{"formula": "tetragonal NbTi3C2N2", "sg": "I4/mmm", "xc": "HSE06", "calculated E_g [eV]": 0.0}
{"formula": "trigonal In6NP4As", "sg": "P3m1", "case": "1 GPa", "xc": "GFN1-xTB (tight binding)", "mean atomic volume [A^3/atom]": 25}
{"formula": "chalcopyrite CuBS2", "xc": "vdW-DF2", "mean atomic volume [A^3/atom]": 15}
{"formula": "orthorhombic Cu3TaS2Te2", "sg": "Cmm2", "case": "6 GPa", "xc": "PBEsol", "lowest optical-branch frequency at the BZ center (negative for an imaginary mode) [cm^-1]": 61.85}
{"formula": "NiAs-type BaO", "sg": "P63/mmc", "case": "under biaxial strain of -2% in the (11-20) plane", "xc": "rigid-ion Morse (force field)", "lowest optical-branch frequency at the BZ center (negative for an imaginary mode) [cm^-1]": 87.94}
{"formula": "CeAg2Cd", "sg": "Fm-3m", "xc": "r2SCAN", "remark": "doubtful", "lowest optical-branch frequency at the BZ center (negative for an imaginary mode) [cm^-1]": 62.70}
{"formula": "In2GeTe", "sg": "I-42d", "case": "-0.8% biaxial strain in the (001) plane", "xc": "PET-MAD-S 1.6 (machine-learned potential)", "mean atomic volume [A^3/atom]": 32}
{"formula": "cubic HfO2", "sg": "Pa-3", "case": "with the lattice vectors of PtO2", "xc": "PBEsol", "frequency of the highest optical mode at Γ in the computed cell [cm^-1]": 826.5}
{"formula": "orthorhombic La2PdPtIn2Ga4", "sg": "C222", "xc": "HISS", "DOS near E_F (about ±0.4 eV) [states/eV per atom]": 0.357, "ΔE_mix vs. I-4m2 LaPdInGa2 and I-4m2 LaPtInGa2 [meV per atom]": -1.268}
{"formula": "monoclinic YSc2In2N5", "sg": "Cm", "case": "under biaxial strain of +3% in the (001) plane", "xc": "MACE-MPA-0 (machine-learned potential)", "energy relative to the unstrained structure [meV per atom]": 21.49, "average of the two in-plane principal stresses (tension taken as positive) [GPa]": 8.380}
{"formula": "orthorhombic V2MoO8", "sg": "Cmm2", "case": "[001] axis strained uniaxially by -1%", "xc": "HSE06", "remark": "doubtful: it relaxed to a cell whose proportions differ from the given one's by over 8%", "mean atomic volume [A^3/atom]": 14, "lab value": "unstrained V2MoO8 (Cmm2): volume 13.18 Å³/atom (diffraction)"}
{"formula": "trigonal In3GaAl2Sb6", "sg": "P3m1", "xc": "r2SCAN", "remark": "without LO-TO splitting", "highest-frequency Γ mode without LO–TO splitting [cm^-1]": 318}
{"formula": "triclinic PdPt7In4", "sg": "P-1", "xc": "r2SCAN", "formation energy from the elements [eV per atom]": -0.5}
{"formula": "MgMn3STe3", "sg": "C2", "xc": "r2SCAN", "formation energy from the elements [eV per atom]": -0.8}
{"formula": "YCO", "sg": "C2/m", "xc": "HSE06", "calculated E_g [eV]": 4.4}
{"formula": "hexagonal NbIrIn", "sg": "P-62m", "xc": "vdW-DF-C09", "calculated E_g [eV]": 0.0}
{"formula": "tetragonal CaTl2GeSe4", "sg": "I-42m", "xc": "PBEsol", "lowest optical-branch frequency at the BZ center (negative for an imaginary mode) [cm^-1]": 17.36}
{"formula": "tetragonal Cs2Mg2PBi", "sg": "P4mm", "xc": "PBEsol", "hole eff. mass (directional harmonic avg.) [m_e]": 0.502, "G_H [GPa]": 14.30, "modulus of elasticity (Hill average) [GPa]": 34.40, "elastic stiffness c11 [GPa]": 51.11, "elastic stiffness c12 [GPa]": 6.12}
{"formula": "tetragonal Ti3TaMoAl", "sg": "I4/mmm", "xc": "HISS", "DOS near E_F (about ±0.4 eV) [states/eV per atom]": 0.915}
{"formula": "tetragonal Zr2Al", "sg": "I4/mcm", "case": "with the lattice vectors of Zr2Si", "xc": "AM05", "DOS near E_F (about ±0.2 eV) [states/eV per atom]": 0.992}
{"formula": "orthorhombic Mo2Ru2CoIrSi6", "sg": "Fmm2", "xc": "PET-OMAD-S (machine-learned potential)", "lowest optical-branch frequency at the BZ center (negative for an imaginary mode) [cm^-1]": 124.6}
{"formula": "tetragonal K2TeI4", "sg": "I4/mmm", "xc": "PBEsol", "remark": "without LO-TO splitting", "highest-frequency Γ mode without LO–TO splitting [cm^-1]": 138}
{"formula": "hexagonal Al4SiC4", "sg": "P63mc", "case": "under biaxial strain of -1.5% in the (0001) plane", "xc": "DD-PBE0", "calculated E_g [eV]": 1.9, "lab value": "unstrained Al4SiC4 (hexagonal wurtzite-type Al4SiC4, P63mc): band gap 2.5 eV (phase modulated spectroscopic ellipsometry)"}
{"formula": "monoclinic Fe6Co3Si2Ge", "sg": "C2/m", "xc": "r2SCAN", "DOS near E_F (about ±0.4 eV) [states/eV per atom]": 0.711, "spin polarization around the Fermi energy [%]": -38.90, "frequency of the highest optical mode at Γ in the computed cell [cm^-1]": 355.1, "largest on-site spin moment [Bohr magnetons]": 2.776, "ΔE_mix vs. P4/mmm Fe2CoGe and P4/mmm Fe2CoSi [meV per atom]": 6.027}